Calculated properties

vanadium aluminum tin carbide V4AlSnC2 (space group P-6m2) / PET-MAD-S 1.6 (machine-learned potential) / bulk modulus 151 GPa
tin silicide SnSi3 (space group P-3m1), at 6 GPa / DFT-r2SCAN / change in volume -6.557 %
Co4Rh (space group I4/m), +2% biaxial strain in the (001) plane / DFT-r2SCAN / strain normal to the (001) plane -2.709 %
RuTe2 (space group Pa-3), at 2 GPa / DFT-r2SCAN / volume 22 Å³ per atom [lab value: RuTe2 (Pa-3) at ambient pressure: volume 21.75 Å³/atom (diffraction)]
Ti2Si3C5 (space group I-4m2) / DFT (LDA) / volume 11 Å³ per atom
V-Al compound V3Al4 (space group Immm) / DFT-r2SCAN / volume 14 Å³ per atom
NiSiP (space group F-43m) / DFT (LDA) (remark: doubtful: the cell is unstable against strain in DFT) / elastic constant C11 183.4 GPa / elastic constant C12 144.6 GPa / elastic constant C44 -32.92 GPa
IrCuAl4 (space group I422) / DFT-r2SCAN / resistivity from phonons at 300 K (in the basal plane) 16.55 μΩ cm / resistivity from phonons at 300 K (along c) 27.35 μΩ cm / electron-phonon coupling constant λ 0.554 / electrons' mean free path at 300 K 6.673 nm